Computed values

compound & symmetry & case & functional & remark & result & lab value \\
\hline
NbTaGe & I4/mmm & - & HSE06 hybrid DFT & - & min. optical phonon freq. at Γ (imag. as negative) 95.49 cm-1 & - \\
Hf4Ru3Zn & P4/mmm & - & HSE03+SOC & - & atomic volume 17.1 Å³/atom & - \\
YSb2O4Cl & P4/mmm & - & DFT (PBEsol) & - & c13 35.30 GPa; c33 103.6 GPa; c44 27.36 GPa; Poisson's ratio from the Hill-averaged bulk and shear moduli 0.271; polycrystalline longitudinal sound velocity 5.014 km s⁻¹; vt (polycrystal) 2.809 km s⁻¹ & - \\
Co2CuAl3 & P4/mmm & - & DFT (PBEsol) & - & atomic volume 11.8 Å³/atom & - \\
InAlTe2 & R-3m & - & optB88-vdW & - & calculated electronic band gap 0.00 eV & - \\
La3Rh2CdGa2 & Amm2 & - & HSE06 hybrid DFT & - & N(E) within ~0.2 eV of EF 0.557 states/eV per atom & - \\
FeCoIn & I4mm & - & r2SCAN meta-GGA & - & bulk modulus B0 125 GPa & - \\
full-Heusler Co2FeGa & - & - & r2SCAN meta-GGA & - & lattice constant a 5.671 Å; volumetric mass density 8.864 g/cm3; avg. NN distance rNN 2.456 Å & a = 5.741 Å (polycrystal, 295 K, powder X-ray diffraction) \\
In6BAs7 & R3m & - & MS1 & - & calculated electronic band gap 0.00 eV & - \\
SrCaPd2Al4Si2 & C2 & - & HSEsol & - & calculated electronic band gap 0.00 eV & - \\
Sn4GeSi3 & P3m1 & - & GFN1-xTB (tight binding) & - & atomic volume 27.0 Å³/atom & - \\
C3H7NO2 & P-1 & under an applied pressure of 2 GPa & rVV10 & - & atomic volume 7.7 Å³/atom & C3H7NO2 (P-1) at ambient pressure: volume = 9.91 Å³/atom (diffraction) \\
MnAl2B2 & P4/mbm & - & SevenNet-0 (machine-learned potential) & without LO-TO splitting & ω_max(Γ) 858 cm-1 & - \\
A15 V3Rh & - & - & RPA@r2SCAN & - & ΔEf -0.35 eV/atom & - \\
SrMg4Ge3 & P4/mmm & - & revTPSS & - & N(E) within ~0.2 eV of EF 0.195 states/eV per atom & - \\
C6H6N2O2Te & P-1 & - & r2SCAN+D3(BJ) & - & atomic volume 11.4 Å³/atom & - \\
SrCaPb & Pnma & applied [010]–[001] shear of +2.4% & mBJ & - & average electron effective mass 0.28 mₑ & - \\
HfZrNi2Si4 & P4mm & under an applied pressure of 6 GPa & HSE06 hybrid DFT & - & N(E) within ~0.2 eV of EF 0.407 states/eV per atom & - \\
Kr & Fm-3m & - & DFT-LDA & - & c44 4.54 GPa; Poisson's ratio from the Hill-averaged bulk and shear moduli 0.297 & - \\
Sb2STe2 & P2/m & +1% axial strain in the [010] direction & B3PW91 & - & calculated minimum direct energy gap 0.995 eV; 50th-percentile optical transition energy 2.625 eV & - \\
FePb & P6/mmm & 120° spin configuration & WC & - & N(E) within ~0.2 eV of EF 1.225 states/eV per atom; maximum local spin moment 2.228 μ_B; ΔE vs. the FM-start solution 218.3 meV per Fe atom & - \\
MgHg2Zn3Te6 & P3m1 & -3.6% biaxial strain parallel to (10-10), zero out-of-plane strain & HSE06 hybrid DFT & - & calculated electronic band gap 1.34 eV & - \\
CaPdP & P63/mmc & - & MACE-MPA-0 (machine-learned potential) & - & min. optical phonon freq. at Γ (imag. as negative) 67.10 cm-1 & - \\
La2TiN2Se2 & I4/mmm & - & WC & - & calculated minimum direct energy gap 0.202 eV & - \\